Computed values

At the RPBE level, an ultrathin sheet of LaOBiS$_{2}$ (biaxial in-plane strain ε = +3%) shows an ionization energy of 5.36 eV.

According to PET-OMat-S (machine-learned potential), Nb$_{3}$V$_{3}$Mn$_{2}$ [R3m] has a ΔE$_{f}$ of -0.05 eV per atom.

At the LDA level, TaAg3 [Pm-3m] (on the lattice of TaRu3) shows an average DOS within approximately ±0.2 eV of the Fermi level of 1.547 states/eV per atom and a ⟨v$_{F}$⟩ of 2.217 10⁵ m/s.

At the PET-OMAD-S (machine-learned potential) level, NbTi$_{2}$VSi$_{4}$ [Pmmm] shows an atomic volume of 14.2 Å³/atom.

According to LDA, W$_{4}$GaAlC$_{2}$ [P$\bar{6}$m2] (-0.5% [0001] uniaxial strain) has an average DOS within approximately ±0.2 eV of the Fermi level of 0.537 states/eV per atom.

In the lab, Te (P3221) shows a highest zone-centre phonon of 142 cm⁻¹ (crystalline tellurium, Raman scattering). According to rev-vdW-DF2, Te-I (remark: without LO-TO splitting) has a highest phonon wavenumber at q = 0 (without LO–TO splitting) of 125 1/cm.

According to SevenNet-0 (machine-learned potential), Li$_{2}$NiIn [F$\bar{4}$3m] (under biaxial strain of -1.2% in the (111) plane) has an atomic volume of 15.0 Å³/atom.

Experimentally, unstrained BN (hexagonal, P63/mmc) has a highest zone-centre phonon of 1370 cm⁻¹ (Lorentz oscillator parameters from literature infrared data). At the PET-OMAD-S (machine-learned potential) level, w-BN [P6$_{3}$mc] (under biaxial strain of +2.4% in the (0001) plane) (remark: without LO-TO splitting) shows a highest phonon wavenumber at q = 0 (without LO–TO splitting) of 1080 1/cm.

According to PBE0@PBE, PbZnSe$_{2}$ [P3m1] (2 GPa) has a calculated minimum direct band gap of 2.552 eV.

According to SevenNet-0 (machine-learned potential), Sr$_{2}$PbZrO$_{6}$ [Fm$\bar{3}$m] (7.5 GPa) has an atomic volume of 14.5 Å³/atom.

As measured, unstrained NbP (non-centrosymmetric tetragonal, I41md) has a band gap of 0 eV (metallic, no gap). At the r²SCAN level, NbP [I4$_{1}$md] (-3% [110] uniaxial strain) shows a calculated band-gap energy of 0.00 eV.

According to GGA-PBEsol, SrPbSn$_{2}$O$_{6}$ [Amm2] has a calculated band-gap energy of 1.54 eV.